At the r2SCAN+D3(BJ) level, hafnium platinum selenide (Hf2PtSe6) (P-3m1, No. 164) shows a lowest zone-center optical phonon frequency (negative if imaginary) of 18.88 1/cm.
At the DFT (r2SCAN) level, Ta2Ru (P4/mmm) shows a cell volume per atom of 16 Å³ per atom.
At the DFT (r2SCAN) level, costibite (cobalt sulfoantimonide) shows an a of 3.625 angstrom, a length of lattice vector b of 4.844 angstrom, a c-axis lattice parameter of 5.817 angstrom, a D_calc of 6.919 g/cm3 and an average nearest-neighbor distance ⟨dNN⟩ of 2.350 angstrom. Measurements on it find a = 3.608, b = 4.873, c = 5.852 Å (diffraction, on the paper's own axes) and a density of 6.89 g/cm³ (costibite, calculated from X-ray cell).
According to r2SCAN+rVV10, Tl2In3Cl2Br3 (Cm) has a me* of 0.29 mₑ.
At the PBEsol+SOC level, Al4PAs3 (P-4m2, No. 115) shows a me* of 0.30 mₑ.
At the DFT (LDA) level, hafnium titanium sulfide (HfTi2S6) (P-31m, No. 162) (remark: without LO-TO splitting) shows a highest Γ-point phonon frequency of 362 1/cm.
At the DFT (PBEsol) level, intermetallic TiCu2 (P4/nmm, No. 129) shows a lowest zone-center optical phonon frequency (negative if imaginary) of 132.1 1/cm.
According to BEEF-vdW, Ca2AsP3N8 (P1) has a formation energy per atom of -0.6 eV/atom.
At the PET-OMAD-S (machine-learned potential) level, CsLiZnO2 (P3m1) shows a cell volume per atom of 14 Å³ per atom.
According to DFT (r2SCAN), intermetallic TaNb4Mo (Cmmm, No. 65) has a mean nearest-neighbour (NN) distance of tantalum for a coordination number of 8 of 2.842 angstrom.
According to rSCAN, lanthanum calcium silicide (LaCaSi4) (P-3m1, No. 164) (same cell size and shape as SrCaSi4) has a density of states within about 0.2 eV of the Fermi energy of 0.332 states/eV per atom.
According to DFT (r2SCAN), B3 beryllium selenide ((111) in-plane biaxial strain of -2.4%) (remark: without LO-TO splitting) has a highest Γ-point phonon frequency of 528 1/cm. When BeSe (F-43m) is measured, the highest zone-centre phonon is 501 cm⁻¹ (film, Raman scattering).
At the DFT (PBEsol) level, Mg2SnSiN4 (I-42m) (at 20 GPa) shows a cell volume per atom of 11 Å³ per atom.
At the DFT (r2SCAN) level, intermetallic Co2CuAl (Fm-3m, No. 225) (same cell size and shape as Rh2CuAl) (remark: doubtful) shows a lowest zone-center optical phonon frequency (negative if imaginary) of -151.1 1/cm.
At the PBE0 level, beta-gallium sesquioxide (C2/m, No. 12) (uniaxially strained by +2% along [010], zero transverse strain) shows a theoretical E_gap of 4.7 eV. In the lab, unstrained Ga2O3 (C2/m) shows a band gap of 4.8 eV.
At the AM05 level, intermetallic LaCu2Ga3 (P6/mmm, No. 191) ((10-10) in-plane biaxial strain of -1.6%) (remark: doubtful) shows a ΔE vs. the undeformed cell of 5.852 meV per atom.
At the hybrid DFT (HSE06) level, niobium nickel silicide (NbNiSi) (P63mc, No. 186) shows a second-order elastic constant C33 of 304.2 GPa, a second-order elastic constant C44 of 101.0 GPa, a Poisson's ratio from the Hill-averaged bulk and shear moduli of 0.280, a longitudinal wave velocity of the polycrystalline aggregate of 6.710 km s⁻¹, an aggregate shear-wave velocity VS of 3.710 km s⁻¹ and a θD from the mean sound velocity of 515.2 K.
At the PET-OMat-S (machine-learned potential) level, strontium scandium zirconium oxide (SrSc2ZrO6) (P-3m1, No. 164) shows a B0 of 138 GPa.
At the hybrid DFT (HSE06) level, BiSbO4 (bismuth antimonate) (I41/a, No. 88) shows a theoretical smallest direct gap of 3.847 eV.
At the DFT (r2SCAN) level, cesium rubidium zinc hydride (Cs2RbZn3H9) (R-3m, No. 166) shows a D_calc of 4.296 g/cm3, an average nearest-neighbor distance ⟨dNN⟩ of 2.123 angstrom, an a of 5.997 angstrom, a c-axis lattice parameter of 20.72 angstrom and an average nearest-neighbor distance at the 6-coordinate Zn site of 1.914 angstrom.
According to r2SCAN+rVV10, Cu2P (Fm-3m) has a cell volume per atom of 13 Å³ per atom.
According to DFT (PBEsol), InGaS2 (C2/c) has a formation energy per atom of -0.6 eV/atom.
According to HSEsol, Ti2ZrVGe2 (P-4m2) (-1.5% biaxial strain in the (001) plane) (remark: without LO-TO splitting) has a highest Γ-point phonon frequency of 363 1/cm.
According to vdW-DF2, Ga3InP2Sb2 (R3m, No. 160) (remark: without LO-TO splitting) has a highest Γ-point phonon frequency of 306 1/cm.
At the hybrid DFT (HSE06) level, intermetallic LaAuGa2 (R-3m, No. 166) shows a θD from the mean sound velocity of 251.9 K.
At the DFT (PBEsol) level, Ga6P4AsSb (P3m1, No. 156) shows a lowest zone-center optical phonon frequency (negative if imaginary) of 35.49 1/cm, a lattice thermal conductivity at room temperature, averaged over x, y and z of 18.16 W/m-K, a phonon thermal conductivity κph in the plane normal to c at room temperature of 22.87 W/m-K and an average lattice thermal conductivity of the isotopically pure crystal at room temperature of 18.70 W/m-K.
According to PET-OMAD-S (machine-learned potential), GaIn5As2P4 (C2, No. 5) has a Voigt–Reuss–Hill shear modulus of 30.44 GPa, an aggregate Young's modulus Y (VRH) of 78.54 GPa, a Poisson's ratio from the Hill-averaged bulk and shear moduli of 0.290, a Vickers hardness (empirical model) of 4.596 GPa, a longitudinal wave velocity of the polycrystalline aggregate of 4.534 km s⁻¹ and an aggregate shear-wave velocity VS of 2.465 km s⁻¹.
According to DFT (PBEsol), CaRuIrAs2 (I-4m2) has a theoretical E_gap of 0.0 eV.
According to mTASK, Cu2BaSiS4 (I-42m, No. 121) has a theoretical smallest direct gap of 2.450 eV.
At the DFT (PBEsol) level, BiIr2SbP2 (P21, No. 4) shows a me* of 0.36 mₑ.
At the DFT (PBEsol) level, GaAlPBi (Pmm2, No. 25) shows a formation energy per atom of -0.1 eV/atom.
At the DFT (r2SCAN) level, Cs3SeO4H (P-43m) (on the lattice of Cs3SO4H) shows a lowest zone-center optical phonon frequency (negative if imaginary) of -35.41 1/cm.